compound	space group	system	theory	remark	result	experiment
MnFe7N2	P4/mmm	-	SevenNet-l3i5 (machine-learned potential)	without LO-TO splitting	highest Γ-point phonon frequency 639 cm⁻¹	-
HfTiCl6	P312	at 3 GPa	LDA	-	density of electronic states g(E) within roughly 0.2 eV on either side of the Fermi level 0.700 states/eV per atom; spin polarisation of the electronic states near the Fermi level 86.78 %; largest atomic spin magnetic moment 1.044 μ_B	-
BaAlSiH	P3m1	(0001) biaxial strain, ε = -2.4%	HSE06	-	calculated smallest valence-to-conduction band gap at the same k-point 1.904 eV	-
orthorhombic CrVO4	Cmcm	-	MACE-MPA-0 (machine-learned potential)	-	total energy with respect to the Cmmm structure -26.09 meV per atom	-
TiSi	Cmmm	-	PBEsol	-	density of electronic states g(E) within roughly 0.2 eV on either side of the Fermi level 0.541 states/eV per atom; mean Fermi speed 4.393 10⁵ m/s	-
ordered Ge0.5Si0.5O2	Cmmm	-	GW (G₀W₀@PBE)	-	calculated VBM–CBM gap 5.1 eV	-
Pd3Bi2Se2	C2/m	(010) biaxial strain, ε = +2%	PBEsol	-	cell parameter a 11.93 Å; unit-cell parameter b 8.240 Å; c-axis lattice parameter 8.554 Å; mass density 9.749 g/cm3; avg. NN distance r_NN 2.565 Å; shortest Bi nearest-neighbour distance 2.790 Å	Pd3Bi2Se2 (monoclinic parkerite-type, C2/m): a = 11.74, b = 8.434, c = 8.416 Å (single crystal, 296 K, single-crystal XRD, on the paper's own axes)
IrCu2	P-3m1	-1.5% biaxial strain in the (0001) plane	CHGNet 0.3.0 (machine-learned potential)	-	strain energy E_s 7.212 meV per atom; avg. in-plane stress (+ = tension) -6.628 GPa	-